Computed values

[HSEsol] stannite-type ZnCu2SiTe4: average volume per atom = 26.0 Å^3/atom
[HSE06+D3] In2GeTe (#122): average volume per atom = 31.2 Å^3/atom
[DFT (r2SCAN)] TbS (Pm-3m): average volume per atom = 19.8 Å^3/atom; vs experiment: TbS (Fm-3m): volume = 20.98 Å³/atom (diffraction)
[r2SCANh] GeMoO4 (#109): average volume per atom = 10.3 Å^3/atom
[DFT (r2SCAN)] MnCaTe2 (#166): average volume per atom = 28.7 Å^3/atom
[DFT (r2SCAN)] Co2Zr4N (#227): average volume per atom = 16.1 Å^3/atom
[DFT (r2SCAN)] NbAl2 (Pnma): average volume per atom = 16.2 Å^3/atom
[DFT (r2SCAN)] AlSc3Si2 (#63): average volume per atom = 19.1 Å^3/atom
[r2SCAN+rVV10] VTe (P4/nmm): average volume per atom = 25.4 Å^3/atom; vs experiment: VTe (P63/mmc): volume = 20.61 Å³/atom (diffraction)
[DFT (r2SCAN)] Ga3RhSc (#221): average volume per atom = 16.1 Å^3/atom
[DFT (r2SCAN)] Pd3Ba2Sb4 (#139): average volume per atom = 27.0 Å^3/atom
[DFT (r2SCAN)] TaNi6In (P4/mmm): average volume per atom = 12.3 Å^3/atom